| crystal | space group | functional | atomic volume [A^3/atom] | experiment |
|---|---|---|---|---|
| Li2CdSb | Fm-3m | r2SCAN+rVV10 | 19 | - |
| NbBO4 | I-4 | r2SCAN | 18 | NbBO4 (I41/amd): volume = 8.81 Å³/atom (diffraction) |
| Ti2NbSn | Fm-3m | r2SCAN | 18 | - |
| Ti3CBi | Cmcm | r2SCAN | 16 | - |
| Bi8CuSi7O28 | P1 | r2SCANh | 14 | - |
| Cu₂SnSe₂S | Cc | r2SCAN | 22 | - |
| NdTa3O9 | P21/m | r2SCAN | 13 | volume = 12.79 Å³/atom (diffraction) |
| CdAsP | Pna2₁ | HSEsol | 25 | - |